Co6HfZr2Si6 (C2/m), -0.75% uniaxial strain along [100]
functional: GGA-PBE
cell volume per atom: 13 A^3/atom

PtNi<sub>3</sub>Ge<sub>4</sub> (Pm), +2.25% (100) biaxial strain
functional: MACE-MPA-0 (machine-learned potential)
cell volume per atom: 15 A^3/atom

HfTi<sub>3</sub>Si<sub>2</sub>Ge<sub>2</sub> (Pm), 3 GPa
functional: MACE-MPA-0 (machine-learned potential)
cell volume per atom: 16 A^3/atom

MnFe<sub>3</sub> (C2/m)
functional: DFT-LDA
cell volume per atom: 10 A^3/atom

Ruddlesden–Popper Sr<sub>3</sub>Co<sub>2</sub>O<sub>5</sub>Cl<sub>2</sub>
functional: rev-vdW-DF2
cell volume per atom: 15 A^3/atom
measured: volume 15.33 Å³/atom (diffraction)

Cd<sub>5</sub>HgZn<sub>2</sub>Se<sub>8</sub> (P3m1)
functional: GGA-PBE
cell volume per atom: 28 A^3/atom

gamma-Si<sub>3</sub>N<sub>4</sub> (Fd-3m), +0.75% (001) biaxial strain
functional: r2SCAN+D3(BJ)
cell volume per atom: 8 A^3/atom
measured: unstrained Si3N4 (P63/m): volume 10.39 Å³/atom (150 K, diffraction)

La2Se2HI (Pmm2)
functional: PET-OMat-S (machine-learned potential)
cell volume per atom: 29 A^3/atom

Sn<sub>2</sub>SSe<sub>3</sub> (P3m1)
functional: PBE+D3(BJ)
cell volume per atom: 25 A^3/atom

MoPAs (Cmc2<sub>1</sub>)
functional: GGA-PBE
cell volume per atom: 16 A^3/atom

Cu2O (Pn-3m)
functional: WC
cell volume per atom: 13 A^3/atom
measured: volume 12.96 Å³/atom (diffraction)

Ga3AlO6 (Cm), -1% biaxial strain in the (010) plane
functional: MACE-MPA-0+D3(BJ) (machine-learned potential)
cell volume per atom: 10 A^3/atom

In4NPAs2 (R3m)
functional: GFN1-xTB (tight binding)
cell volume per atom: 24 A^3/atom

Cu<sub>2</sub>S (Pn-3m), -3% (001) biaxial strain
functional: GGA-PBEsol
cell volume per atom: 19 A^3/atom
measured: unstrained Cu2S (P43212): volume 15.02 Å³/atom (diffraction)

La<sub>2</sub>ZnZrO<sub>6</sub> (R-3)
functional: DFT-LDA
cell volume per atom: 13 A^3/atom

InGaAsSb (Pmm2), -0.8% (100) biaxial strain
functional: GGA-PBEsol
cell volume per atom: 28 A^3/atom